{"formula": "TaNb", "case": "(010) film, about 14 Å thick ({110} on the underlying cubic axes), with Ti for the outermost Nb", "xc": "PBE", "WF [eV]": 4.62}
{"formula": "C", "sg": "R3̄m, no. 166", "case": "2D form, 5 layers", "xc": "rev-vdW-DF2", "cleaving energy [J/m²]": 0.34}
{"formula": "6R-PbI₂", "case": "2D form, 2 layers", "xc": "LDA", "average electron effective mass [m0]": 0.24}
{"formula": "CuAl", "sg": "R3̄m, no. 166", "case": "(112̄0) surface plane, 4.2 Å film", "xc": "vdW-DF", "WF [eV]": 4.35}
{"formula": "Fe2CoNi", "sg": "I-4m2", "case": "(100) surface, 3.5 Å film", "xc": "PBE", "surface energy per unit area [J/m²]": 2.25}
{"formula": "ordered In₀.₂Ga₀.₈Sb", "sg": "Cm, no. 8", "xc": "PBEsol", "cell length a [Å]": 14.51, "unit cell dimension b [Å]": 4.380, "cell length c [Å]": 10.72, "lattice angle β of the conventional cell [degrees]": 119.5}
{"formula": "ordered WTe₀.₅S₀.₅Se", "sg": "Pm, no. 6", "xc": "PET-OMAD-S (machine-learned potential)", "remark": "doubtful: it includes the strain energy of another functional's geometry", "ΔHf [eV atom⁻¹]": -0.51}
{"formula": "Ti₃VSi₄", "sg": "Pmmm, no. 47", "xc": "LDA", "DOS within ~0.4 eV of EF [states/eV per atom]": 0.645}
{"formula": "Be", "sg": "P6₃/mmc, no. 194", "case": "neutral N interstitial, 36-atom cell, from the pure elements", "xc": "PBE", "remark": "doubtful", "formation energy E_f [eV]": 1.18}
{"formula": "ZrSnS4", "sg": "P2/m", "case": "sheet, 1 layer", "xc": "r2SCAN+D3(BJ)", "ΔHf [eV atom⁻¹]": -1.10}
{"formula": "alpha-VSr₂O₄", "case": "(001) surface plane, 12.8 Å film", "xc": "PBE", "WF [eV]": 1.88}
{"formula": "InScO₃", "sg": "R3c, no. 161", "xc": "GW (G0W0@PBE)", "calculated band gap [eV]": 4.22}
{"formula": "Zn₂HgSe₃", "sg": "Imm2, no. 44", "xc": "PBEsol", "ΔHf [eV atom⁻¹]": -0.51}
{"formula": "In3PAs2", "sg": "C2221", "case": "(110) surface, 5.7 Å film", "expt.": "bulk In3PAs2 (alloy, F-43m): band gap 0.7 eV (0 K, transmission edge and photoluminescence)", "xc": "HSEsol", "calculated lowest direct band-gap energy E_dir [eV]": 1.702}
{"formula": "NaCl-type CdSe", "case": "(001) surface plane, 11.5 Å film", "xc": "PBE", "WF [eV]": 5.13}
{"formula": "ordered W₀.₅Mo₀.₅GeSi", "case": "(100) thin film, about 8 Å thick (on the ordered crystal's own axes), with V for the outermost Ge", "xc": "LDA", "WF [eV]": 3.85}